Simulation summary

We ran r2SCAN on Nb₂Cr₂C₃Si (space group #156) and found that its magnetization M is 0.47 μ_B/atom.
We ran LDA on IrCoAl2 (space group P4/mmm) and found that its magnetization M is 0.00 μ_B/atom.
We ran PBE on terbium arsenide (TbAs) (space group #139) (fixed TbP cell) and found that its magnetization M is 0.00 μ_B/atom.
In the lab, FePd3 (Cu3Au type, Pm-3m) shows a saturation moment per atom of 1.1 μB (atomically ordered, low temperature). When FePd₃ (space group #12) is calculated with LAK, the magnetization M is 1.04 μ_B/atom.
When VZrHfSe₆ (space group #156) is calculated with PBE+D3(BJ), the magnetization M is 0.12 μ_B/atom.
We ran PBE on MnLa₄Mg (space group #216) and found that its magnetization M is 0.22 μ_B/atom.
We ran PBE on YCrO3 (space group Pnma) (-1.5% biaxial strain in the (001) plane, other dimensions held) (remark: not the ground state) and found that its magnetization M is 0.60 μ_B/atom.
When Sn₅Nb₆Gd (space group #166) is calculated with PBE+U, the magnetization M is 0.58 μ_B/atom.
When CrZrN₂ (space group #187) (fixed ZrWN₂ cell) is calculated with PBE, the magnetization M is 0.76 μ_B/atom.
We ran r2SCAN on MnV₃Sr₆O₁₄ (space group #38) and found that its magnetization M is 0.17 μ_B/atom.
When Cd₆CrLa₆Mg₁₆ (space group #225) is calculated with PBE, the magnetization M is 0.12 μ_B/atom.
When Mn₈Y₃B₆ (space group #69) is calculated with PBE, the magnetization M is 0.77 μ_B/atom.
We ran HSE06 on VWS₄ (space group #187) and found that its magnetization M is 0.17 μ_B/atom.
When Eu2SeTe (space group R-3m) (+1.6% biaxial strain in the (0001) plane, other dimensions held) is calculated with PBE, the magnetization M is 3.50 μ_B/atom.
We ran PW91+U on FeCdO₂ (space group #123) (pressurized to 4.5 GPa) and found that its magnetization M is 0.99 μ_B/atom.
We ran PBEsol on BiFePb₂O₆ (space group #123) (fixed Pb₂FeNbO₆ cell) and found that its magnetization M is 0.34 μ_B/atom.
Experiment gives FePd (alloy, Fm-3m) a saturation moment per atom of 1.685 μB (magnetic induction). When iron palladium (FePd) (space group #166) is calculated with WC, the magnetization M is 1.62 μ_B/atom.
Measurements on unstrained SnPtMn (F-43m) find a saturation moment per atom of 1.17 μB (ground state). When half-Heusler SnPtMn (space group #216) (-2% equibiaxial strain in (111)) is calculated with PBE, the magnetization M is 1.16 μ_B/atom.
When V₃O₂F₄ (space group #31) (fixed Mn₃O₂F₄ cell) is calculated with PBE, the magnetization M is 0.78 μ_B/atom.
We ran LDA on cobalt aluminide (CoAl) (space group #221) (fixed RhAl cell) (remark: doubtful) and found that its magnetization M is 0.00 μ_B/atom.
When VNbO₄ (space group #65) ([001] axis strained uniaxially by +2.25%) is calculated with WC, the magnetization M is 0.33 μ_B/atom.
We ran PBE on NiMnZr (space group #38) and found that its magnetization M is 0.00 μ_B/atom.
We ran r2SCAN on V₃MnLi₂O₈ (space group #159) and found that its magnetization M is 0.57 μ_B/atom.
When Sb₂RuAlO₆ (space group #12) (pressurized to 12 GPa) is calculated with LDA, the magnetization M is 0.00 μ_B/atom.